Relaxed structures from a DFT study of Ni on Y's site in YOF (R-3m)

They can include metastable forms and reference structures, such as a clean host or a free molecule. Learned potentials proposed many of the starting structures, and made any amorphous part.

A periodic cell (F22NiO22Y21, charge -1, atomic moments summing to 1.9 μB), relaxed in r2SCAN with forces of up to 0.21 eV/Å left:
66
Lattice="7.5924 -6.5752 0 -7.5924 -2.1917 6.2998 -1.8981 -7.6711 -6.2998" pbc="T T T"
F 0.061 -8.795 -5.658
Y 3.846 -13.164 -4.592
Y -1.854 -9.88 -4.599
Y 1.952 -9.865 -4.581
O -1.857 -7.695 -4.202
O 3.838 -10.996 -4.023
O 0.051 -10.948 -4.008
O 1.924 -7.663 -4.025
O 0.058 -13.143 -2.294
O -5.672 -9.873 -2.34
O 1.963 -9.871 -2.332
O 5.724 -9.85 -2.339
O -1.854 -9.791 -2.321
O -3.628 -6.628 -2.31
O -0.081 -6.636 -2.313
Ni -1.856 -7.667 -2.202
Y -3.742 -10.918 -1.76
Y 1.888 -7.692 -1.753
Y 5.716 -7.673 -1.761
Y 3.878 -11.005 -1.744
Y 0.039 -10.911 -1.743
Y -5.586 -7.682 -1.737
Y -0.011 -4.437 -1.738
F -5.647 -12.052 -0.715
F 1.982 -12.063 -0.73
F -1.863 -12.023 -0.728
F -7.541 -8.777 -0.71
F 3.825 -8.791 -0.707
F 1.9 -5.501 -0.739
F 0.016 -2.202 -0.716
F -3.904 -8.866 -0.628
F 0.191 -8.856 -0.621
F -1.86 -5.28 -0.608
F -1.85 -14.22 0.641
F 5.698 -7.681 0.641
F -3.751 -11.013 0.701
F 0.034 -11.028 0.684
F -1.863 -7.661 0.72
F -5.683 -7.63 0.687
F 1.986 -7.626 0.695
F -3.804 -4.378 0.708
F 0.097 -4.382 0.699
F 3.809 -4.388 0.655
Y -1.863 -12.061 1.715
Y -7.555 -8.775 1.706
Y -3.742 -8.752 1.691
Y 3.824 -8.772 1.709
Y 0.01 -8.744 1.683
Y -5.675 -5.48 1.736
Y -1.862 -5.502 1.693
Y 1.955 -5.474 1.747
O -1.861 -9.867 2.264
O 1.908 -9.857 2.268
O -7.569 -6.602 2.3
O -3.772 -6.573 2.283
O 0.058 -6.567 2.281
O 3.867 -6.56 2.3
O -1.853 -3.284 2.266
O -3.767 -8.771 3.994
O 0.022 -8.759 3.993
O -5.671 -5.482 3.994
O -1.855 -5.479 3.989
Y -3.763 -6.574 4.541
Y 0.048 -6.565 4.541
Y -5.672 -3.289 4.536
F -1.866 -7.662 5.595

A periodic cell (F22NiO22Y21, charge -1, atomic moments summing to 1.9 μB), relaxed in r2SCAN with forces of up to 0.13 eV/Å left:
66
Lattice="7.5924 -6.5752 0 -7.5924 -2.1917 6.2998 -1.8981 -7.6711 -6.2998" pbc="T T T"
F 0.025 -8.804 -5.625
Y 3.793 -13.164 -4.563
Y -1.888 -9.873 -4.565
Y 1.912 -9.868 -4.55
O -1.906 -7.668 -4.167
O 0.005 -10.952 -3.98
O 3.797 -11.003 -3.997
O 1.899 -7.67 -4.004
O 0.023 -13.14 -2.257
O -5.707 -9.879 -2.311
O 1.929 -9.886 -2.308
O 5.69 -9.87 -2.3
O -1.874 -9.731 -2.29
O -0.1 -6.687 -2.28
O -3.717 -6.634 -2.284
Ni -1.888 -7.685 -2.179
Y 3.831 -11.018 -1.717
Y -3.772 -10.905 -1.73
Y -0.001 -10.9 -1.718
Y -5.635 -7.683 -1.712
Y 1.855 -7.706 -1.723
Y 5.677 -7.684 -1.729
Y -0.046 -4.459 -1.706
F 1.931 -12.055 -0.682
F -5.679 -12.049 -0.687
F -1.898 -11.993 -0.721
F -7.578 -8.784 -0.672
F 3.78 -8.802 -0.678
F 1.861 -5.513 -0.704
F -0.023 -2.209 -0.674
F -3.948 -8.869 -0.588
F 0.175 -8.877 -0.568
F -1.899 -5.319 -0.584
F -1.882 -14.196 0.654
F -3.78 -11.024 0.729
F -0.01 -11.048 0.726
F 5.655 -7.698 0.674
F -5.725 -7.637 0.72
F 1.947 -7.635 0.732
F -3.833 -4.382 0.745
F 0.056 -4.382 0.725
F 3.769 -4.39 0.685
F -1.898 -7.672 0.782
Y -7.583 -8.786 1.737
Y -3.772 -8.76 1.726
Y -0.029 -8.752 1.724
Y 3.786 -8.777 1.744
Y -1.897 -5.509 1.733
Y -1.899 -12.073 1.755
Y -5.714 -5.487 1.773
Y 1.909 -5.479 1.779
O -1.897 -9.882 2.303
O 1.868 -9.865 2.304
O -7.601 -6.625 2.342
O -3.814 -6.573 2.318
O 0.021 -6.568 2.315
O 3.817 -6.567 2.32
O -1.876 -3.287 2.305
O -3.804 -8.776 4.028
O -0.018 -8.763 4.031
O -5.716 -5.492 4.038
O -1.894 -5.477 4.025
Y -3.8 -6.577 4.57
Y 0.012 -6.564 4.573
Y -5.71 -3.293 4.567
F -1.906 -7.668 5.636

A periodic cell (F22NiO22Y21, charge -1, atomic moments summing to 1.9 μB), relaxed in r2SCAN with forces of up to 0.23 eV/Å left:
66
Lattice="7.5924 -6.5752 0 -7.5924 -2.1917 6.2998 -1.8981 -7.6711 -6.2998" pbc="T T T"
F 0.026 -8.801 -5.638
Y -1.884 -9.878 -4.595
Y 1.922 -9.866 -4.567
Y 3.806 -13.161 -4.516
O -1.872 -7.678 -4.073
O 0.017 -10.96 -3.995
O 3.815 -10.957 -4.027
O 1.911 -7.664 -4.027
O 0.024 -13.151 -2.278
O -5.701 -9.888 -2.326
O 1.923 -9.866 -2.304
O 5.703 -9.857 -2.314
O -1.858 -9.789 -2.306
O -0.038 -6.655 -2.296
O -3.882 -6.53 -2.327
Ni -1.491 -7.908 -2.139
Y 3.826 -11.014 -1.73
Y -3.775 -10.908 -1.741
Y 0.028 -10.948 -1.73
Y -5.632 -7.675 -1.735
Y 1.907 -7.691 -1.74
Y 5.69 -7.672 -1.739
Y -0.042 -4.435 -1.723
F -5.67 -12.043 -0.693
F -1.887 -12.017 -0.725
F -7.582 -8.789 -0.684
F 3.799 -8.77 -0.686
F 1.884 -5.502 -0.708
F -0.015 -2.202 -0.69
F 1.884 -12.019 -0.65
F -3.927 -8.849 -0.624
F 0.045 -8.805 -0.641
F -1.893 -5.327 -0.613
F -1.872 -14.221 0.659
F -3.766 -10.999 0.694
F -0.019 -10.996 0.708
F 1.91 -7.668 0.681
F 5.697 -7.685 0.676
F -5.72 -7.636 0.694
F -3.824 -4.379 0.721
F 0.063 -4.378 0.699
F 3.79 -4.388 0.682
F -1.899 -7.66 0.79
Y -1.895 -12.057 1.739
Y -7.574 -8.771 1.703
Y 3.793 -8.781 1.727
Y -3.766 -8.747 1.698
Y -0.029 -8.748 1.713
Y -1.897 -5.504 1.712
Y 1.919 -5.487 1.748
Y -5.708 -5.478 1.754
O -1.9 -9.87 2.295
O 1.871 -9.861 2.286
O -7.592 -6.611 2.318
O -3.816 -6.56 2.308
O 0.026 -6.56 2.301
O 3.796 -6.604 2.27
O -1.866 -3.287 2.285
O -3.794 -8.765 4.01
O -0.009 -8.76 4.013
O -5.712 -5.486 4.03
O -1.89 -5.471 4.009
Y -5.699 -3.29 4.549
Y -3.79 -6.567 4.565
Y 0.006 -6.566 4.561
F -1.897 -7.662 5.624

A periodic cell (F22NiO22Y21, charge +2, atomic moments summing to 2.8 μB), relaxed in r2SCAN with forces of up to 0.43 eV/Å left:
66
Lattice="7.5924 -6.5752 0 -7.5924 -2.1917 6.2998 -1.8981 -7.6711 -6.2998" pbc="T T T"
F -0.451 -8.536 -5.204
Y 3.625 -13.052 -4.753
Y 1.916 -9.84 -4.542
O 0.052 -11.025 -4.007
O 3.782 -10.99 -3.995
O -2.678 -7.21 -2.923
O -0.078 -6.773 -2.376
O 0.002 -13.218 -2.284
O -1.794 -9.766 -2.349
O 1.954 -9.829 -2.27
O 5.712 -9.84 -2.338
O -3.759 -6.597 -2.28
Ni -1.43 -7.986 -1.848
Y 1.959 -7.669 -1.753
Y 5.731 -7.657 -1.781
Y -0.04 -4.434 -1.752
Y 0.087 -11.017 -1.739
Y -3.809 -10.94 -1.716
Y 3.865 -10.851 -1.689
Y -5.747 -7.781 -1.719
F 2.032 -12.119 -0.851
F 1.842 -5.523 -0.774
F -1.873 -12.08 -0.712
F -7.541 -8.852 -0.672
F -3.913 -8.834 -0.684
F 0.038 -8.811 -0.69
F -1.913 -5.345 -0.668
F 0.023 -2.264 -0.684
F -5.876 -11.915 -0.564
F 3.932 -8.702 -0.633
F 0.065 -11.043 0.63
F 3.739 -4.37 0.609
F -3.757 -11.039 0.672
F -1.869 -7.679 0.679
F 1.932 -7.676 0.659
F -5.702 -7.6 0.657
F 0.046 -4.462 0.681
F -3.841 -4.355 0.685
F -1.884 -14.479 0.785
F -1.61 -0.965 0.862
Y -1.881 -12.062 1.714
Y -3.713 -8.765 1.655
Y -0.003 -8.754 1.695
Y 3.806 -8.788 1.741
Y -7.416 -8.674 1.67
Y -5.679 -5.455 1.718
Y -1.929 -5.544 1.692
Y 1.886 -5.543 1.733
Y 0.004 -2.439 1.679
O -5.633 -9.84 2.232
O -1.852 -9.892 2.253
O 1.886 -9.844 2.279
O -7.583 -6.593 2.309
O -3.81 -6.587 2.259
O -0.014 -6.576 2.309
O 3.828 -6.567 2.293
O -1.885 -3.335 2.293
O -3.761 -8.776 3.97
O -0.005 -8.756 4.003
O -5.716 -5.493 3.97
O -1.95 -5.461 4.048
O -3.807 -2.237 3.957
Y -3.837 -6.58 4.506
Y -0.034 -6.58 4.549
Y -5.734 -3.31 4.506
F -1.94 -7.671 5.585

A periodic cell (F22NiO22Y21, charge +2, atomic moments summing to 2.8 μB), relaxed in r2SCAN with forces of up to 0.21 eV/Å left:
66
Lattice="7.5924 -6.5752 0 -7.5924 -2.1917 6.2998 -1.8981 -7.6711 -6.2998" pbc="T T T"
F 0.016 -9.068 -5.546
F 1.608 -11.92 -5.399
Y 3.76 -13.12 -4.632
Y 2.057 -9.784 -4.633
O -1.94 -7.629 -4.264
O 3.845 -11.02 -4.023
O 1.89 -7.662 -4.026
O -1.013 -10.069 -2.983
O 0.092 -13.113 -2.35
O 1.892 -10.02 -2.441
O 5.708 -9.884 -2.344
Ni -1.881 -7.546 -2.317
O -3.526 -6.668 -2.271
O -0.214 -6.736 -2.301
O -1.976 -9.419 -2.105
Y 1.855 -7.782 -1.774
Y 5.641 -7.683 -1.813
Y -3.836 -10.991 -1.737
Y 3.896 -11.001 -1.733
Y -5.589 -7.759 -1.729
Y 0.01 -4.439 -1.737
Y 0.21 -11.066 -1.443
F -1.86 -11.898 -0.818
F 3.701 -8.884 -0.769
F -0.067 -2.223 -0.788
F -5.63 -12.06 -0.699
F 2.065 -12.133 -0.703
F -7.534 -8.845 -0.681
F 1.815 -5.629 -0.749
F -3.963 -8.934 -0.62
F 0.274 -8.966 -0.546
F -1.712 -5.131 -0.453
F -1.826 -14.147 0.569
F 5.555 -7.708 0.551
F -3.74 -11.044 0.716
F 1.989 -7.702 0.734
F -5.705 -7.644 0.689
F 0.049 -11.146 0.772
F -1.902 -7.655 0.765
F -3.815 -4.416 0.758
F 0.524 -4.143 0.924
Y -0.217 -2.101 1.433
Y -1.858 -12.101 1.744
Y 3.768 -8.853 1.732
Y -7.557 -8.778 1.651
Y -0.049 -8.767 1.728
Y -3.749 -8.746 1.689
Y 1.94 -5.707 1.714
Y -5.662 -5.527 1.812
Y -1.91 -5.543 1.765
O -1.889 -9.901 2.252
O 1.845 -9.896 2.311
O -3.792 -6.599 2.347
O 0.025 -6.587 2.278
O 3.9 -6.619 2.322
O -1.856 -3.28 2.301
O -7.559 -6.684 2.358
O -3.826 -8.811 3.997
O -0.051 -8.733 4.047
O -1.893 -5.511 4.03
O -3.823 -2.253 3.964
O -5.691 -5.509 4.055
Y 0.017 -6.544 4.54
Y -5.726 -3.307 4.538
Y -3.818 -6.618 4.566
F -2.015 -7.603 5.695

A periodic cell (F22NiO22Y21, charge +2, atomic moments summing to 2.8 μB), relaxed in r2SCAN with forces of up to 0.19 eV/Å left:
66
Lattice="7.5924 -6.5752 0 -7.5924 -2.1917 6.2998 -1.8981 -7.6711 -6.2998" pbc="T T T"
F 0.035 -8.883 -5.691
Y 3.808 -13.15 -4.638
Y -1.92 -9.87 -4.554
Y 1.881 -9.897 -4.542
O -1.885 -7.679 -4.186
O 1.967 -14.157 -3.968
O 3.787 -11.027 -4.022
O 1.869 -7.688 -3.984
O -0.036 -10.912 -3.902
O -0.158 -5.862 -2.884
O 5.83 -9.841 -2.465
O 1.983 -9.898 -2.318
O -3.571 -6.71 -2.272
O 0.04 -13.126 -2.246
O -1.976 -9.596 -2.243
Ni -2.02 -7.745 -2.238
O -0.314 -6.986 -1.974
Y 3.928 -10.991 -1.773
Y 5.711 -7.63 -1.793
Y -3.865 -10.91 -1.74
Y 0.053 -10.943 -1.702
Y -5.652 -7.659 -1.749
Y 1.976 -7.743 -1.703
Y -0.008 -4.212 -1.453
F 2.051 -12.053 -0.753
F -1.925 -11.887 -0.771
F -7.544 -8.815 -0.784
F 3.864 -8.82 -0.784
F 1.801 -5.483 -0.802
F -1.862 -5.17 -0.563
F -0.034 -2.102 -0.649
F 0.27 -9.071 -0.467
F -4.169 -8.828 -0.485
F 5.639 -7.648 0.637
F 3.715 -4.356 0.643
F -1.612 -14.056 0.737
F -3.875 -11.031 0.697
F -1.901 -7.609 0.744
F 2.019 -7.547 0.662
F -3.775 -4.304 0.718
F 0.112 -4.318 0.771
F 0.004 -11.528 0.909
F -6.013 -7.447 0.907
Y -7.546 -9.009 1.439
Y -2.067 -11.957 1.637
Y -5.519 -5.336 1.646
Y -3.796 -8.694 1.737
Y 3.821 -8.701 1.695
Y -0.045 -8.647 1.715
Y -1.875 -5.483 1.739
Y 1.94 -5.449 1.791
O -1.931 -9.818 2.218
O 1.876 -9.772 2.199
O -3.783 -6.533 2.295
O 0.047 -6.51 2.308
O -1.864 -3.257 2.306
O -5.836 -5.464 3.861
O -3.82 -2.165 3.914
O -3.778 -8.743 4.034
O -0.025 -8.714 3.989
O -1.907 -5.457 4.019
Y -5.715 -3.26 4.433
Y -3.836 -6.544 4.54
Y 0.001 -6.506 4.554
F -3.856 -4.374 5.494
F -1.825 -7.574 5.667

A periodic cell (F22NiO22Y21, charge +2, atomic moments summing to 2.8 μB), relaxed in r2SCAN with forces of up to 0.19 eV/Å left:
66
Lattice="7.5924 -6.5752 0 -7.5924 -2.1917 6.2998 -1.8981 -7.6711 -6.2998" pbc="T T T"
F 0.058 -8.827 -5.628
Y 2.04 -9.765 -4.812
Y 3.769 -13.106 -4.588
Y -1.942 -9.823 -4.611
O -1.94 -7.66 -4.247
O 1.936 -7.638 -3.999
O 1.987 -14.189 -3.905
O 3.723 -10.98 -3.851
O 0.093 -10.824 -3.846
O 1.027 -10.076 -2.935
O -5.722 -9.851 -2.328
O -1.891 -9.609 -2.257
Ni -1.87 -7.727 -2.281
O -0.258 -6.786 -2.286
O 0.008 -13.147 -2.206
O 5.726 -9.867 -2.226
O -3.485 -6.767 -2.222
Y -3.804 -10.896 -1.752
Y -5.629 -7.697 -1.666
Y 5.694 -7.653 -1.745
Y 1.815 -7.596 -1.742
Y 0.027 -4.359 -1.653
Y 4.043 -11.163 -1.601
Y -0.151 -11.041 -1.428
F 3.309 -9.11 -1.11
F 1.989 -11.899 -0.857
F -5.632 -11.997 -0.753
F 1.802 -5.551 -0.806
F -1.999 -11.998 -0.715
F -7.573 -8.79 -0.651
F -0.025 -2.172 -0.652
F 0.452 -9.032 -0.532
F -4.034 -8.921 -0.531
F -1.714 -5.254 -0.467
F 5.484 -7.794 0.571
F -1.88 -14.134 0.704
F -3.698 -11.028 0.747
F 2.084 -7.559 0.723
F -5.76 -7.519 0.675
F 3.714 -4.341 0.674
F -0.025 -11.171 0.792
F -1.855 -7.673 0.788
F -3.773 -4.369 0.751
F 0.341 -4.244 0.844
Y -7.568 -8.757 1.689
Y -3.718 -8.739 1.739
Y -0.014 -8.736 1.741
Y 3.773 -8.787 1.777
Y -5.681 -5.483 1.827
Y -1.869 -5.529 1.794
Y -1.893 -12.095 1.863
Y 1.968 -5.531 1.851
O -1.868 -9.894 2.309
O 1.864 -9.854 2.296
O -3.793 -6.575 2.327
O 0.071 -6.566 2.323
O -1.836 -3.272 2.322
O -7.564 -6.661 2.441
O -0.027 -8.748 4.035
O -1.891 -5.491 4.037
O -3.79 -8.775 4.065
O -5.677 -5.449 4.067
Y -3.783 -6.585 4.568
Y -0.01 -6.582 4.601
Y -5.725 -3.26 4.559
F -1.891 -7.659 5.695

A periodic cell (F22NiO22Y21, charge +3, atomic moments summing to 3.7 μB), relaxed in r2SCAN with forces of up to 0.49 eV/Å left:
66
Lattice="7.5924 -6.5752 0 -7.5924 -2.1917 6.2998 -1.8981 -7.6711 -6.2998" pbc="T T T"
F -0.224 -8.667 -5.42
Y 3.586 -13.028 -4.819
Y -1.915 -9.967 -4.592
Y 1.857 -9.817 -4.526
O -0.029 -10.971 -3.956
O 1.877 -7.601 -4.007
O 1.975 -14.149 -3.885
O 3.75 -11.058 -3.911
O -2.201 -7.468 -3.82
O -2.767 -7.17 -2.607
O 5.702 -9.772 -2.351
O -0.054 -13.191 -2.26
O 1.926 -9.809 -2.277
O -1.733 -9.622 -2.231
O -0.15 -6.848 -2.217
Y 5.707 -7.618 -1.777
Y 0.087 -11.001 -1.71
Y -3.875 -10.936 -1.674
Y 3.856 -10.76 -1.673
Y -5.845 -7.803 -1.664
Y 1.957 -7.66 -1.698
Y -0.07 -4.377 -1.692
Ni -1.415 -7.969 -1.485
F 2.273 -12.255 -1.077
F -1.94 -11.95 -0.752
F 1.784 -5.511 -0.761
F -3.977 -8.791 -0.678
F -1.981 -5.31 -0.687
F -0.019 -2.23 -0.662
F -5.797 -11.954 -0.606
F -7.607 -8.816 -0.633
F 3.852 -8.706 -0.649
F 0.162 -8.89 -0.545
F -1.875 -7.671 0.399
F 0.116 -11.234 0.601
F 3.66 -4.349 0.627
F -1.927 -14.272 0.679
F -5.797 -7.572 0.688
F 5.779 -7.587 0.72
F -0.001 -4.376 0.722
F -3.876 -4.318 0.723
F -3.815 -11.033 0.756
F 1.987 -7.598 0.753
Y -1.889 -12.061 1.72
Y -3.778 -8.766 1.678
Y -7.529 -8.712 1.711
Y -1.946 -5.454 1.708
Y 0.021 -8.731 1.76
Y 3.786 -8.749 1.773
Y -5.694 -5.476 1.788
Y 1.849 -5.487 1.771
O -1.855 -9.834 2.201
O -3.787 -6.595 2.239
O 1.851 -9.854 2.305
O -0.078 -6.556 2.278
O -7.624 -6.658 2.403
O -1.867 -3.246 2.355
O -3.788 -8.765 3.975
O -0.02 -8.72 4.04
O -5.734 -5.484 4
O -1.985 -5.425 4.02
O -3.868 -2.234 3.979
Y -3.853 -6.565 4.511
Y -0.081 -6.528 4.553
Y -5.759 -3.303 4.567
F -1.98 -7.614 5.559

A periodic cell (F22NiO22Y21, charge +3, atomic moments summing to 3.7 μB), relaxed in r2SCAN with forces of up to 0.23 eV/Å left:
66
Lattice="7.5924 -6.5752 0 -7.5924 -2.1917 6.2998 -1.8981 -7.6711 -6.2998" pbc="T T T"
F 0.007 -8.884 -5.614
Y 3.882 -13.123 -4.742
Y -1.956 -9.916 -4.572
Y 1.89 -9.871 -4.524
O -1.885 -7.665 -4.219
O 3.839 -11.104 -3.975
O 1.849 -7.642 -3.978
O 1.989 -13.963 -3.916
O -0.075 -10.93 -3.903
O 2.002 -15.255 -3.219
O 1.967 -9.874 -2.356
O 5.702 -9.861 -2.315
O -1.903 -9.525 -2.255
Ni -1.906 -7.647 -2.303
O 0.002 -13.127 -2.214
O -3.473 -6.784 -2.176
O -0.308 -6.834 -2.224
Y 3.888 -10.985 -1.754
Y 5.661 -7.675 -1.767
Y -3.66 -11 -1.666
Y 0.059 -10.878 -1.682
Y 1.899 -7.723 -1.713
Y -0.085 -4.445 -1.643
Y -5.692 -7.458 -1.469
F -5.697 -11.649 -1.028
F 1.982 -11.952 -0.755
F -7.356 -8.913 -0.753
F 3.777 -8.868 -0.764
F -1.849 -11.892 -0.735
F 1.741 -5.6 -0.723
F -4.342 -9.093 -0.648
F -1.902 -5.28 -0.551
F -0.096 -2.212 -0.638
F 0.303 -8.91 -0.51
F -1.794 -14.216 0.565
F 3.713 -4.296 0.645
F 5.582 -7.706 0.694
F -3.861 -4.515 0.717
F -3.799 -11.128 0.768
F 0.065 -11.103 0.806
F -1.936 -7.713 0.783
F 2.092 -7.612 0.795
F -5.734 -7.542 0.763
F 0.019 -4.358 0.771
Y 3.785 -9.008 1.462
Y -7.531 -8.803 1.623
Y -3.764 -8.792 1.736
Y -0.007 -8.765 1.743
Y -1.857 -12.084 1.762
Y -1.926 -5.578 1.763
Y 1.817 -5.437 1.784
Y -5.718 -5.507 1.904
O -1.89 -9.9 2.283
O 0.015 -6.587 2.295
O 1.983 -9.875 2.436
O -7.608 -6.746 2.428
O -3.827 -6.606 2.367
O -1.949 -3.317 2.409
O -3.816 -8.798 4.029
O -0.05 -8.765 4.047
O -5.773 -5.536 4.131
O -1.875 -5.521 4.088
Y 0.017 -6.581 4.538
Y -3.818 -6.609 4.575
Y -5.893 -3.39 4.646
F -1.931 -7.686 5.637

A periodic cell (F44NiO44Y43, charge +3), relaxed in r2SCAN:
132
Lattice="-1.8981 -1.0959 12.5995 -11.3886 2.1917 -6.2998 3.7962 -10.9587 -6.2998" pbc="T T T"
O -7.719 -8.696 -10.379
O -8.265 -8.387 -9.087
O -5.836 -8.014 -8.589
O -7.564 -4.312 -8.616
Y -3.689 -8.835 -7.999
Y -5.741 -5.447 -7.976
Ni -7.102 -9.054 -7.93
F -3.914 -6.669 -7.098
F -1.87 -9.891 -6.978
F -7.663 -6.509 -7.041
F -9.467 -3.245 -6.973
F -0.022 -8.762 -5.651
F -1.94 -5.534 -5.654
F -7.573 -8.773 -5.628
F -3.759 -8.791 -5.61
F -9.569 -5.451 -5.621
F -5.682 -5.508 -5.625
F -7.594 -2.177 -5.587
F -9.587 1.145 -5.531
Y 1.784 -9.796 -4.811
Y -7.574 -6.61 -4.607
Y -3.79 -6.588 -4.567
Y -5.699 -9.861 -4.534
Y -1.911 -9.87 -4.513
Y -0.013 -6.57 -4.549
Y -9.47 -3.312 -4.527
Y -5.691 -3.305 -4.546
Y -7.575 -0.026 -4.541
O -5.673 -7.677 -4.008
O -1.87 -7.688 -3.999
O -7.59 -4.415 -4.019
O -3.79 -4.404 -4.004
O -9.519 -1.113 -3.965
O -5.695 -1.105 -3.985
O 1.897 -7.792 -3.91
O -5.701 -9.86 -2.277
O -7.562 -6.595 -2.298
O -3.764 -6.592 -2.303
O 0.012 -6.538 -2.264
O -9.445 -3.307 -2.255
O -5.681 -3.31 -2.282
O -1.896 -3.284 -2.304
O -7.564 -0.033 -2.261
O -3.779 -0.013 -2.295
O -11.158 0.286 -2.282
O -1.925 -9.889 -2.238
Y -9.455 -7.664 -1.769
Y -0.018 -4.361 -1.756
Y -1.885 -1.105 -1.788
Y -5.666 -7.666 -1.746
Y -1.891 -7.665 -1.746
Y 1.953 -7.477 -1.667
Y -7.559 -4.429 -1.729
Y -3.78 -4.395 -1.731
Y -9.38 -1.167 -1.685
Y -5.643 -1.132 -1.715
F 0.44 -9.017 -1.092
F -7.582 -8.778 -0.671
F -3.798 -8.75 -0.653
F -9.479 -5.498 -0.675
F -5.639 -5.488 -0.658
F -1.908 -5.484 -0.658
F -3.779 -2.204 -0.672
F 0.011 -2.189 -0.677
F -7.531 -2.221 -0.632
F -9.493 1.105 -0.619
F -1.718 -7.763 0.587
F -0.048 -10.898 0.683
F -9.491 -7.69 0.667
F -5.708 -7.665 0.699
F -7.581 -4.48 0.736
F 0.003 -4.375 0.683
F -9.473 -1.101 0.675
F -1.891 -1.09 0.667
F -3.735 -4.342 0.767
F -5.603 -1.065 0.765
Y -7.509 -8.751 1.638
Y 0.027 -2.272 1.644
Y -3.769 -8.779 1.721
Y -9.471 -5.485 1.738
Y -11.384 -2.191 1.732
Y 0.027 -8.771 1.779
Y -5.664 -5.49 1.757
Y -1.866 -5.479 1.763
Y -7.584 -2.195 1.756
Y -3.782 -2.202 1.754
O -1.898 -9.858 2.294
O 1.919 -9.859 2.276
O -5.692 -9.846 2.319
O -3.745 -6.601 2.267
O 0.001 -6.558 2.335
O -9.483 -3.284 2.277
O -5.699 -3.306 2.293
O -11.386 -0.004 2.286
O -7.59 -0.003 2.311
O -7.59 -6.693 2.386
O -1.789 -3.242 2.394
O -3.673 0.068 2.421
O -3.782 -8.779 4.016
O 0.02 -8.765 4.004
O -5.703 -5.512 4.02
O -1.917 -5.464 4.039
O -3.843 -2.264 3.996
O -11.4 -2.185 3.987
O -7.603 -2.187 4.034
Y -1.895 -9.859 4.527
Y -11.403 0.008 4.533
Y -3.789 -6.596 4.565
Y 0.006 -6.576 4.584
Y -5.739 -3.34 4.574
Y -1.966 -3.289 4.637
Y -9.491 -3.23 4.567
Y -7.628 0.002 4.592
Y -3.929 -0.148 4.651
F 0.012 -4.282 5.519
F -0.008 -10.95 5.569
F -1.875 -7.675 5.62
F -7.616 -4.421 5.618
F -3.796 -4.385 5.623
F -5.71 -1.143 5.631
F -1.983 -1.073 5.562
F -9.556 -1.067 5.661
F 0.017 -6.605 7.013
F -5.717 -3.312 6.988
F -1.877 -3.289 6.971
F -7.606 -0.013 7.002
Y -3.812 -4.389 8.021
Y -5.699 -1.109 8.047
Y -1.873 -1.078 7.985
O -3.786 -2.19 8.549
O -1.913 -5.492 8.563
O -1.895 -1.088 10.291
